First-principles data

PBE+D3(BJ) run on As2S3 (C2/m) finished: density = 3.990 g/cm³, mean distance to the nearest neighbour = 2.383 Å, lattice constant a = 12.85 Å, lattice constant b = 3.576 Å, lattice constant c = 8.959 Å, β of the conventional cell = 95.88 ° [experiment: As2S3 (orpiment, monoclinic, P21/c): density 3.46 g/cm³]
PBEsol run on triclinic ordered Sb₂Te₂.₅Se₀.₅ (#1), arsenic at the tellurium position (As_Te) (site 2 of 5), 1 in 20 finished: lattice constant a = 4.204 Å, lattice constant b = 7.279 Å, lattice constant c = 10.17 Å, mean distance from the doped site to its 3 nearest neighbours = 2.754 Å, change in volume per atom = -1.380 %
HSE06 run on rhombohedral LiF₂H (#166), sulfur at the fluorine position (S_F), 1 in 16 (remark: doubtful: the run may have ended in a false, metastable or unconverged electronic or spin state) finished: theoretical widest gap near the Fermi level = 5.344 eV, theoretical gap between filled and empty levels = 0.000 eV, largest spin moment on one atom = 0.562 μB
PBE run on hexagonal ordered Ta₀.₂₅Nb₀.₇₅C (#187), neutral missing tantalum atom (V_Ta), 32-atom cell finished: density of states within about 0.4 eV of the Fermi level = 0.355 states/eV per atom
PET-MAD-S 1.6 (machine-learned potential) run on orthorhombic ordered TiV₂Ta₀.₅Nb₀.₅Si₄ (#38) (remark: doubtful: it relaxed to a cell whose proportions differ from the given one's by over 8%) finished: elastic Debye temperature = 509.9 K
r²SCAN+D3(BJ) run on rhombohedral ordered InTe₀.₅Se₀.₅ (#160), free-standing 2D crystal, 1 layer finished: mean distance to the nearest neighbour = 2.742 Å, height between the outermost atoms = 5.434 Å, lattice constant a = 4.167 Å
optB88-vdW run on orthorhombic Ag₂Cd(001) surface (#71), 9.0 Å film (remark: doubtful: it includes the strain energy of another functional's geometry) finished: surface energy = 1.0 J/m²
PBEsol run on monoclinic CoNb₂O₆ (#12) finished: volume = 12 Å³ per atom [experiment: CoNb2O6 (Pbcn): volume 11.32 Å³/atom (diffraction)]
PBE run on MgCdTe2 (R3m), Al substituting for Cd, 1 in 7 finished: lattice constant a = 4.649 Å, lattice constant c = 22.64 Å, mean distance from the doped site to its 4 nearest neighbours = 2.706 Å, change in volume per atom = -0.174 %
r²SCAN run on Zn4S3Se (P3m1), neutral S vacancy (site 2 of 3), 32-atom cell finished: mean outward shift of the defect site's first shell of neighbours = -0.195 Å, largest shift of a host atom = 0.597 Å
LDA+U run on TiVO4 (Pmc21) finished: largest spin moment on one atom = 1.039 μB
PBE+D3(BJ) run on Hf4SSe6Te (Pm), neutral Se vacancy (site 2 of 6), 24-atom cell, from the pure elements finished: defect formation energy = 3.9 eV
PBE run on MgI₂, tellurium at the iodine position (Te_I) in a sheet, 1 in 24 finished: lattice constant a = 4.186 Å, height between the outermost atoms = 3.503 Å, mean distance from the doped site to its 3 nearest neighbours = 2.944 Å, change in area per atom = -0.707 %
PW91 run on AuBi2 (Fm-3m), (111) surface, 16.4 Å film finished: theoretical band gap = 0.0 eV
vdW-DF2 run on ilmenite-type LiNbO3 (R-3), (10-11) surface, 4.3 Å film finished: ionization potential = 7.3 eV
r²SCAN run on monoclinic CdAl₄O₇ (#15) finished: lattice constant a = 12.63 Å, lattice constant b = 8.864 Å, lattice constant c = 5.422 Å, β of the conventional cell = 105.4 °
PBEsol run on orthorhombic Na₃PN₂O₆(010) surface (#44), 5.2 Å film finished: ionization potential = 5.1 eV
HSE06 run on rhombohedral MoS₂, free-standing 2D crystal, 4 layers (remark: doubtful: the step to a band edge, which was taken from another method's bands, may not hold here) finished: theoretical smallest direct gap = 2.174 eV
LDA run on cubic ordered Na₀.₇₅Li₀.₂₅Cl (#221) finished: shear modulus (Hill average) = 19.76 GPa, Young's modulus (Hill average) = 49.71 GPa, Poisson's ratio (Hill average) = 0.258, longitudinal speed of sound in a polycrystal = 5.103 km/s, transverse speed of sound in a polycrystal = 2.915 km/s, elastic Debye temperature = 358.7 K
PBEsol run on tetragonal NiIn₂ (#140) finished: energy of formation = -0.2 eV per atom
LDA run on rhombohedral ordered Mg₀.₅Zn₀.₅SnO₃ (#146) (remark: doubtful: it includes the strain energy of another functional's geometry) finished: energy of formation = -2.1 eV per atom
LDA run on beta-Ge₃N₄(0001) surface, 7.7 Å film finished: electron affinity = 5.3 eV
r²SCAN run on MgO (Fm-3m), (001) surface, 10.5 Å film finished: surface energy = 1.1 J/m² [experiment: surface energy 1.2 J/m² (rock-salt, (001) face)]
HSE06@PBE run on GeSi3O8 (P-4), B substituting for Si (site 2 of 2), 1 in 6 finished: theoretical widest gap near the Fermi level = 4.481 eV, theoretical gap between filled and empty levels = 1.957 eV, net spin moment of the cell = 1 μB, largest spin moment on one atom = 0.270 μB
vdW-DF-cx run on orthorhombic CdSb(010) surface (#61), 4.1 Å film finished: surface energy = 0.5 J/m²
r²SCAN run on Cd3Hg3SSe5 (P3m1) finished: lattice constant a = 4.331 Å, lattice constant c = 21.21 Å
PBEsol run on MnP-type NiSi(100) surface (#62), 12.8 Å film finished: work function = 4.9 eV [experiment: NiSi (Pnma): work function 4.84 eV (approximate value)]
r²SCAN run on monoclinic As₂STe₂(010) surface (#8), 5.9 Å film finished: electron affinity = 4.5 eV
revTPSS run on GeSi5N8 (I-4), B substituting for Si (site 2 of 2), 1 in 10 (remark: doubtful: it includes the strain energy of another functional's geometry) finished: substitution energy = 3.0 eV
LDA run on orthorhombic CoCuAl₂ (#65) (remark: without LO-TO splitting) finished: top optical phonon = 425 cm⁻¹
PBE+rVV10L run on trigonal In₂GaTe₄ (#156), free-standing 2D crystal, 1 layer finished: theoretical band gap = 0.0 eV
HSE06@PBE run on monoclinic ordered W₀.₅Mo₀.₅S₂ (#6), free-standing 2D crystal, 1 layer finished: electron affinity = 3.6 eV